DFT results

tetragonal YBi2O4Br (space group P4/mmm) | r2SCAN+rVV10 | bulk modulus: 79 GPa
Er6InGa2 (space group Immm) | r²SCAN | bulk modulus: 61 GPa
monoclinic Na6Cd7S10 (space group Cm) | r2SCAN+rVV10 | bulk modulus: 40 GPa
rhombohedral Bi2TeSe2 (space group R3m) | r2SCAN+rVV10 | bulk modulus: 32 GPa
monoclinic ZrTaSe4 (space group P2/m) | r²SCAN | bulk modulus: 28 GPa
Cu3NiO6 (space group P2/m) | r²SCAN | bulk modulus: 201 GPa
cubic Cu6TiVSe8 (space group F-43m) | r²SCAN | bulk modulus: 37 GPa
orthorhombic MgCoGa2 (space group Cmcm) | r²SCAN | bulk modulus: 92 GPa
monoclinic GdRuO4 (space group C2/c) | r²SCAN | bulk modulus: 164 GPa
monoclinic Ba(C2H2O4)(C2O4)·2H2O (space group C2/c) | r²SCAN | bulk modulus: 30 GPa
triclinic Ga7Ti8VF48 (space group P-1) | r2SCAN+U | bulk modulus: 28 GPa
orthorhombic TaReSi (space group Pnma) | r²SCAN | bulk modulus: 251 GPa
tetragonal pentatitanium trisilicide (Ti5Si3) (space group I4/mcm) | r²SCAN | bulk modulus: 150 GPa; vs measured: Ti5Si3 (P63/mcm): bulk modulus 140 GPa (single crystal, Hill average of elastic constants measured by resonance)
triclinic Ca7Ni12WO32 (space group P1) | r2SCAN+U | bulk modulus: 138 GPa
orthorhombic Ti3SnO8 (space group Immm) | r2SCAN+U | bulk modulus: 227 GPa
triclinic (CH7N4)(C3H2O5N5) (space group P-1) | r2SCAN+rVV10 | bulk modulus: 25 GPa
tetragonal GdPd2Si2 (space group I4/mmm) | r²SCAN | bulk modulus: 139 GPa
trigonal Sc3SiTe2 (space group P-3m1) | r²SCAN | bulk modulus: 68 GPa
Hg3Cd8CrTe12 (space group P1) | r2SCAN+rVV10 | bulk modulus: 42 GPa
orthorhombic YSeCl (space group Pmmn) | r²SCAN | bulk modulus: 21 GPa
Hf4Co2Cd5 (space group P2/m) | r²SCAN | bulk modulus: 96 GPa
double perovskite La2MgRuO6 | r²SCAN | bulk modulus: 157 GPa
Nb8W (space group I4/mmm) | r²SCAN | bulk modulus: 185 GPa
η2-CuAl (space group C2/m) | r²SCAN | bulk modulus: 127 GPa
tetragonal AgGa5Se4S4 (space group P-4) | r²SCAN | bulk modulus: 44 GPa
rhombohedral BiHgO3 (space group R-3c) | r2SCAN+rVV10 | bulk modulus: 135 GPa
hexagonal CaNi3Al2 (space group P6/mmm) | r2SCAN+rVV10 | bulk modulus: 118 GPa
Na2Pt3In (space group R-3m) | r²SCAN | bulk modulus: 108 GPa
cubic Ca2Ir2O7 (space group Fd-3m) | r2SCAN+rVV10 | bulk modulus: 180 GPa
monoclinic Hg3SeS2 (space group Cc) | r2SCAN+rVV10 | bulk modulus: 59 GPa
SrAg2GeS4 (space group I222) | r2SCAN+rVV10 | bulk modulus: 53 GPa
Ba3Ti3O8 (space group P-1) | r2SCAN+U | bulk modulus: 135 GPa